Calculated properties

1. MgSn2O3 in P21/m, (010) surface, 8.0 Å film: PBE0@PBE electron affinity 2.50 eV
2. γ''-iron mononitride: GGA-PBE volume 9.5 Å³/atom; vs measured: volume = 9.99 Å³/atom (diffraction)
3. β-Si3N4 in P63/m, C substituting for N (site 2 of 2), 1 in 16: DFT-LDA (remark: doubtful) net spin moment of the cell 0.500 μB, largest spin moment on one atom 0.328 μB
4. Bi2Sb2SeSTe4, sheet: GGA-PBE (remark: doubtful) ionization energy 4.05 eV
5. ordered Hf0.5Ti0.5C in P4/mmm, (110) face, 8.9 Å film: GGA-PBE density of states within about 0.2 eV of the Fermi level 0.165 states/eV per atom
6. NiCoB2 in P21/m, (001) surface, 10.7 Å film: GGA-PBEsol density of states within about 0.2 eV of the Fermi level 0.503 states/eV per atom
7. Ga2NAs in P3m1, (11-20) face, 5.4 Å film: r²SCAN (remark: doubtful: it includes the strain energy of another functional's geometry) surface energy 0.43 J/m2
8. Pt2Bi3P in P2_1: PET-OMat-S (machine-learned potential) shear modulus (Hill average) 25.40 GPa, Young's modulus (Hill average) 69.59 GPa, highest zone-centre vibration of the computed cell 269.2 cm⁻¹, energy of mixing from PtP2 and PtBi2 in the Pa-3 structure 114.2 meV/atom, Poisson's ratio (Hill average) 0.370, longitudinal speed of sound in a polycrystal 3.175 km/s